{"compound": "zinc-blende magnesium selenide", "method": "DFT (PBEsol)", "polycrystalline shear wave velocity [km s⁻¹]": 2.137, "θD from elastic constants [K]": 241.2}
{"compound": "rock-salt CsF", "space_group": "Fm-3m", "experiment": "Poisson's ratio 0.318 (Voigt-Reuss-Hill average of Haussühl's measured elastic constants), Debye temperature 245 K (from measurements near half the Debye temperature)", "method": "DFT (PBE)", "ν (Hill average)": 0.295, "longitudinal acoustic velocity (polycrystalline average) [km s⁻¹]": 3.003, "polycrystalline shear wave velocity [km s⁻¹]": 1.619, "θD from elastic constants [K]": 176.5}
{"compound": "D022 TiAl3", "space_group": "I4/mmm", "system": "-2% uniaxial strain along [110]", "method": "EAM (force field)", "remark": "doubtful: it relaxed to a cell whose proportions differ from the given one's by over 8%", "atomic volume [A^3/atom]": 16.6}
{"compound": "3C-silicon carbide", "system": "-1.2% biaxial strain in the (001) plane", "experiment": "unstrained SiC (zincblende, F-43m): electron mass 0.31 m_e", "method": "revTPSS", "effective mass of electrons [m_0]": 0.28}
{"compound": "Rh₂CaP₂", "space_group": "I4/mmm", "method": "WC", "calculated band gap [eV]": 0.00}
{"compound": "CsCl-type RuSc", "method": "DFT (r2SCAN)", "remark": "doubtful", "⟨vF⟩ [10⁵ m/s]": 5.724}
{"compound": "strontium disilicide", "space_group": "P3̄m1", "experiment": "SrSi2 (I41/amd): formation enthalpy -120.9 kJ/mol (298 K, Knudsen effusion mass spectrometry and weight loss)", "method": "WC", "enthalpy of formation [eV/atom]": -0.48}
{"compound": "ZnO", "space_group": "F-43m", "experiment": "band gap 3.27 eV (zinc blende)", "method": "GW (G₀W₀@PBE)", "calculated band gap [eV]": 1.91}
{"compound": "wurtzite indium(III) nitride", "system": "at 20 GPa", "experiment": "InN (P63mc): C11 225 GPa (film, grazing-incidence inelastic x-ray scattering), C13 108 GPa (film, grazing-incidence inelastic x-ray scattering), C33 265 GPa (film, grazing-incidence inelastic x-ray scattering); InN (wurtzite, P63mc) at ambient pressure: C12 104 GPa (300 K)", "method": "DFT (PBEsol)", "GH [GPa]": 41.80, "isotropic Young's modulus in the Voigt–Reuss–Hill (VRH) scheme [GPa]": 118.0, "C11 [GPa]": 284.7, "C12 [GPa]": 204.8, "C13 [GPa]": 183.9, "C33 [GPa]": 281.7}
{"compound": "beta-Cu₂BaS₂", "method": "DFT (LDA)", "effective mass of electrons [m_0]": 0.20}
{"compound": "ordered Si₀.₅Ge₀.₂₅Sn₀.₂₅", "space_group": "P4̄m2", "system": "-1.5% biaxial strain in the (001) plane", "method": "revPBE", "calculated band gap [eV]": 0.22}
{"compound": "ordered Sc₀.₅Ga₀.₅N", "space_group": "R3̄m", "method": "PET-OMAD-S (machine-learned potential)", "C44 [GPa]": 77.65, "ν (Hill average)": 0.306, "longitudinal acoustic velocity (polycrystalline average) [km s⁻¹]": 7.785, "polycrystalline shear wave velocity [km s⁻¹]": 4.113, "θD from elastic constants [K]": 629.6}
{"compound": "zinc-blende cadmium telluride", "space_group": "F4̄3m", "system": "+1.2% biaxial strain in the (001) plane", "experiment": "unstrained CdTe (F-43m): band gap 1.5 eV (bulk)", "method": "DFT (PBE)", "calculated band gap [eV]": 0.49}
{"compound": "NbHfC₂", "space_group": "P4/mmm", "system": "1 + 1 superlattice", "method": "DFT (PBEsol)", "direction-averaged resistivity scaling figure of merit (ρ0λ) [10⁻¹⁶ Ω m²]": 9.994, "(ρλ)_ab [10⁻¹⁶ Ω m²]": 10.53, "ρ × λ parallel to the c axis [10⁻¹⁶ Ω m²]": 9.067, "ν (Hill average)": 0.202, "longitudinal acoustic velocity (polycrystalline average) [km s⁻¹]": 7.318, "polycrystalline shear wave velocity [km s⁻¹]": 4.474}
{"compound": "rutile-type silicon dioxide", "method": "DFT (PBE)", "hole effective mass mh* harmonically averaged over directions [m_0]": 1.276}
{"compound": "cubic BaF2", "space_group": "Fm-3m", "experiment": "band gap 10.5 eV", "method": "DFT (PBE)", "calculated band gap [eV]": 6.90}
{"compound": "ordered Si₀.₅Sn₀.₅", "space_group": "P6̄m2", "system": "+2.25% biaxial strain in the (0001) plane", "method": "MS2", "strain energy Es [meV/atom]": 12.88, "avg. in-plane stress (+ = tension) [GPa]": 3.286}
{"compound": "GaB₂N₂P", "space_group": "I4̄m2", "system": "+3.6% biaxial strain in the (001) plane", "method": "DFT (r2SCAN)", "remark": "doubtful", "effective mass of electrons [m_0]": 0.42}
{"compound": "rutile zinc difluoride", "space_group": "P4₂/mnm", "system": "at 9 GPa", "experiment": "ZnF2 (P42/mnm) at ambient pressure: volume 11.55 Å³/atom (diffraction)", "method": "AM05", "atomic volume [A^3/atom]": 10.9}
{"compound": "cadmium(II) chloride", "space_group": "R3̄m", "method": "PBE+D3(BJ)", "remark": "doubtful", "c-axis lattice thermal conductivity at room temperature [W/mK]": 0.708, "mean phonon thermal conductivity κph at room temperature, excluding phonon-isotope scattering [W/mK]": 2.233}
{"compound": "CuAu-ordered GaInSb2", "space_group": "P-4m2", "method": "TPSS", "atomic volume [A^3/atom]": 32.6}
{"compound": "AlBP₂", "space_group": "P4̄m2", "system": "-1.5% biaxial strain in the (110) plane", "method": "DFT (PBEsol)", "(110) out-of-plane strain [%]": 1.352}
{"compound": "Cu₂BaSe₂", "space_group": "I4/mmm", "experiment": "Cu2BaSe2 (Pnma): band gap 1.63 eV (diffuse reflectance)", "method": "HSEsol", "calculated band gap [eV]": 1.18}
{"compound": "ZrSiC₂", "space_group": "P3m1", "system": "-4.5% biaxial strain in the (0001) plane", "method": "DFT (PBEsol)", "avg. in-plane stress (+ = tension) [GPa]": -12.35}